DFT results

formula & space group & system & functional & remark & result & observed \\
\hline
cubic BaMnAl3 & Pm-3m, No. 221 & neutral Ba antisite on the Al site, 40 atoms per supercell, pure elements as reference & rMS-RPBEl & doubtful: it includes the strain energy of another functional's geometry & ΔEf 2.61 eV & - \\
trigonal Cs2LiCrI6 & P-3m1, No. 164 & I-site S, substituted fraction x = 1/18 & DFT (PBEsol) & doubtful & computed widest band gap in the vicinity of the Fermi level 0.565 eV & - \\
triclinic V2SeS3N6Cl4 & P1, No. 1 & - & r2SCAN meta-GGA & doubtful: it includes the strain energy of another functional's geometry & formation enthalpy -0.34 eV per atom & - \\
La4YIn5 & P4/mmm & (110) surface, 5.4 Å film & HSE06 hybrid DFT & - & electron work function 2.97 eV & - \\
orthorhombic Mo2C & - & (1 1 0) slab, d_slab = 3.7 Å & r2SCAN+SOC & doubtful: it includes the strain energy of another functional's geometry & surface energy γ 2.98 J/m2 & - \\
tetragonal Zr5Fe4Rh & P4/mmm, No. 123 & (1 1 0) slab, d_slab = 8.9 Å & DFT (PBEsol) & - & electron work function 4.15 eV & - \\
orthorhombic FeSi2 & - & Fe-site Zr (site 2 of 2), substituted fraction x = 1/16 & r2SCAN+rVV10 & - & computed widest band gap in the vicinity of the Fermi level 0.590 eV; computed highest occupied to lowest unoccupied eigenvalue gap 0.590 eV & undoped FeSi2 (β, Cmce): band gap = 0.85 eV (direct) \\
monoclinic ZrVSe4 & P2/m, No. 10 & - & HSE06+D3(BJ) & - & maximum local spin moment 1.661 μB & - \\
Cd5S3SeTe & Imm2 & (100) surface, 4.3 Å film & r2SCAN+SOC & doubtful: it includes the strain energy of another functional's geometry & surface energy γ 0.32 J/m2 & - \\
WAlO4 & C2/m & Na substituting for Al, 1 in 6 & DFT (PBEsol) & - & energy of substitution 3.53 eV & - \\
hexagonal Ba3RhC3N3 & P6_3/m, No. 176 & (0001) slab, d_slab = 11.5 Å & optPBE-vdW & - & computed band gap Eg 0.00 eV & - \\
LaIr2 & Fd-3m & - & MACE-MPA-0 (machine-learned potential) & - & formation enthalpy -0.72 eV per atom & - \\
orthorhombic Ca5TaN4F2 & Amm2, No. 38 & neutral Ca monovacancy (5-fold site), 36-atom supercell & r2SCAN+SOC & doubtful: a missing or small moment may come from starting with too little spin, or none & density of states within about 0.4 eV of the Fermi energy 0.080 states/eV per atom & - \\
monoclinic Ge4Si11C & Pm, No. 6 & - & DFT (PBEsol) & - & density of states within about 0.4 eV of the Fermi energy 0.089 states/eV per atom & - \\
rhombohedral Ti2V2C3N & R-3m, No. 166 & neutral vanadium antisite on the Ti site, 32-atom supercell & r2SCAN meta-GGA & - & density of states within about 0.4 eV of the Fermi energy 0.450 states/eV per atom & - \\
Ta5TiIn2 & I4/mmm & - & PET-OMAD-S (machine-learned potential) & - & enthalpy of mixing ΔH_mix from the P4/mmm end members Ti3In and Ta3In 47.78 meV per atom & - \\
CdZnSeTe & I212121 & neutral Te-on-Zn antisite, 32-atom cell, from the pure elements & r2SCAN+SOC & doubtful: it includes the strain energy of another functional's geometry & ΔEf 2.97 eV & - \\
Sc4IrCu2In & R-3m & neutral Ir vacancy, 32-atom cell, from the pure elements & r2SCAN meta-GGA & - & ΔEf 3.27 eV & - \\
monoclinic Ge2N2O & Cm, No. 8 & Ge-site Cd, substituted fraction x = 1/12 & DFT (PBEsol) & - & energy of substitution 5.56 eV & - \\
orthorhombic LaGaO3 & - & - & HISS & - & cell volume per atom 11.6 Å³/atom & volume = 11.78 Å³/atom (diffraction) \\
orthorhombic Sc2NiIn2Sn4 & Cmmm, No. 65 & (1 0 0) slab, d_slab = 8.5 Å & HSE06 hybrid DFT & - & density of states within about 0.2 eV of the Fermi energy 0.504 states/eV per atom & - \\
Ti3Pd3Ge2Si & P-62m & (10-10) surface, 11.3 Å film & DFT (PBEsol) & - & density of states within about 0.2 eV of the Fermi energy 0.930 states/eV per atom & - \\
tetragonal Zr5In2Sn & I4/mcm, No. 140 & In-site Ge, substituted fraction x = 1/8 & r2SCAN meta-GGA & - & density of states within about 0.4 eV of the Fermi energy 1.005 states/eV per atom & - \\
trigonal Mg2Ti4CN & P-3m1, No. 164 & (11-20) slab, d_slab = 7.6 Å & SOGGA & - & computed band gap Eg 0.00 eV & - \\
Hf3Nb2C3N2 & I4/mmm & (110) surface, 9.0 Å film & r2SCAN+SOC & doubtful: it includes the strain energy of another functional's geometry & surface energy γ 1.60 J/m2 & - \\
Hf3Zr2C3N2 & Cm & B substituting for C (site 3 of 3), 1 in 9 & SOGGA & - & density of states within about 0.4 eV of the Fermi energy 0.216 states/eV per atom & - \\
tetragonal Ga2SbBi & P-4m2, No. 115 & Bi-site Ge, substituted fraction x = 1/8 & HSE06 hybrid DFT & - & computed highest occupied to lowest unoccupied eigenvalue gap 0.000 eV & - \\
MgTi2Ir2 & - & (101)-oriented slab, thickness ≈ 11 Å, indices referred to the ordered cell, Rh substituted for the outermost Ir & HSE03 & - & electron work function 3.67 eV & - \\
orthorhombic Sr2Cu3InSn4 & C222, No. 21 & - & MS0 & - & density of states within about 0.4 eV of the Fermi energy 0.307 states/eV per atom & - \\
orthorhombic In3AlAs3Sb & Pmm2, No. 25 & Sb-site S, substituted fraction x = 1/4 & r2SCAN meta-GGA & - & lattice parameter a 4.303 Å; lattice parameter b 8.571 Å; unit-cell parameter c 6.140 Å; mean dopant-site bond length (CN = 4) 2.600 Å; volume change per atom -1.008 % & - \\
tetragonal ordered Hf0.5Ti0.5B2 & I-4m2, No. 119 & Ti-site Ag, substituted fraction x = 1/9 & PET-OMat-S (machine-learned potential) & - & energy of substitution 6.15 eV & - \\
L12 CrPt3 & Pm-3m & Hf substituting for Cr, 1 in 8 & HISS & - & density of states within about 0.4 eV of the Fermi energy 0.568 states/eV per atom; DOS spin polarization near EF 50.27 %; total magnetization of the cell 17.01 μB; maximum local spin moment 3.599 μB & - \\